DFT results

At the r2SCAN+rVV10 level, As1 B3 P2 [P3m1] shows a bulk modulus K of 162 GPa. At the r2SCAN+rVV10 level, rubidium calcium chloride (RbCaCl₃) [Pnma] shows a calculated band gap E_g of 6.22 eV. According to r2SCAN meta-GGA, Ag4 Zn3(001) surface [I4/mmm] has a surface energy σ of 0.97 J/m². At the r2SCAN meta-GGA level, Fe5 Sb2 Si1 [I4/mcm] (remark: the magnetic order is undecided) shows a magnetization M of 0.00 μ_B/atom. At the r2SCAN meta-GGA level, Al1 Fe2 Pt3 [P2/m] shows a calculated band gap E_g of 0.00 eV. According to r2SCAN meta-GGA, the (111) surface of Ta2NbW6Os [P4/mmm] has an electron work function of 4.49 eV. According to r2SCAN meta-GGA, Be1 Hf1 N2 [P3m1] has a crystal density of 8.61 g cm⁻³, an E_hull (compound itself excluded from the hull) of 154 meV per atom and a cohesive energy of 6.38 eV atom⁻¹. According to r2SCAN meta-GGA, Cu1 H1 Rh3 [P-3m1] (remark: the magnetic order is undecided) has a max. atomic moment of 0.27 μ_B, a saturation magnetization of 0.12 T, a magnitude of the spin polarisation P at the Fermi energy of 12 % and an energy of the lowest non-ferromagnetic order relative to the ferromagnetic state of 2 meV per magnetic atom. According to r2SCAN+U, Ag11 O16 V4 [P1] has a crystal density of 6.00 g cm⁻³, an E_hull (compound itself excluded from the hull) of 14 meV per atom and a density of states at the Fermi level of 0.32 per eV per atom. At the r2SCAN+rVV10 level, Al1 As3 In2 [I-4m2] shows a ΔH_f of -0.43 eV atom⁻¹. At the DFT (PBEsol) level, Cu1 Lu1 S1 Se1 [P3m1] shows a volume of 20.3 Å³/atom. According to HSE06 hybrid DFT, Ca2 Ge1 P4 Sn3 [C2/m] has a calculated band gap E_g of 0.00 eV. At the DD-r2SCANH with spin-orbit coupling level, Cu1 S2 Sc1 [P-3m1] shows a calculated band gap E_g of 2.71 eV. Experiment gives Cu1 S2 Sc1 (P3m1) a band gap of 2.05 eV (powder, diffuse reflection spectroscopy). According to DFT (PBEsol), the (10-3) surface of Y3Sc7O14 [Cm] has a surface energy σ of 1.35 J/m². At the r2SCAN+rVV10 level, Ac3 Cu1 Se7 Si1 [P6₃] shows an effective hole mass m_h* along the direction of smallest mass of 2.02 mₑ, a largest principal effective mass of holes of 6.64 mₑ, an energy separation between the VBM and the opposite-spin valence band edge of 0.00 eV and a separation ΔE between the top valence band and the next lower band at the hole band edge of 0.11 eV. According to r2SCAN meta-GGA, a neutral gallium vacancy defect in As1 Ga1 Si2 [Pmn2₁] (gallium-rich environment) has a formation enthalpy of 3.28 eV.